Formula & Symmetry & System & Functional & Remark & Calculated band gap [eV] & observed \\
\hline
cubic osmium disilicide (OsSi2) & Fm-3m & - & PBEsol+SOC & - & 0.0 & OsSi2 (Cmce): band gap 1.4 eV (thermal activation of high-temperature resistivity) \\
tetragonal C2 Ge3 Mo4 Si1 Sr2 & I4mm & - & r2SCAN & - & 0.0 & - \\
tetragonal Ba1 Cu1 In5 & P4/mmm & - & HSE06 & - & 0.0 & - \\
tetragonal Mo5 Sc1 & P4/mmm & - & HSE06 & - & 0.0 & - \\
stannite copper cadmium tin selenide & - & - & PBEsol & - & 0.0 & band gap 0.96 eV \\
orthorhombic Al1 Co4 Ga2 Ge1 & Pmmm & - & PBEsol+SOC & - & 0.0 & - \\
orthorhombic Al2 Ni1 Ru2 Ti1 & Cmmm & - & PBEsol & - & 0.0 & - \\
ZrTiS3Se & Cm & - & HISS & - & 1.0 & - \\
rhombohedral Mg2 S3 Te1 Zn2 & R3m & -0.75% biaxial strain parallel to (0001) & HSE06 & - & 1.2 & - \\
Be4SO3 & Amm2 & +2% biaxial strain in the (001) plane & TASK & - & 4.8 & - \\
orthorhombic Mg1 O5 Sn1 Zn3 & Imm2 & - & HSE06 & doubtful & 0.4 & - \\
VSeBr & P21/m & - & r²SCAN+D3(BJ) & - & 0.5 & - \\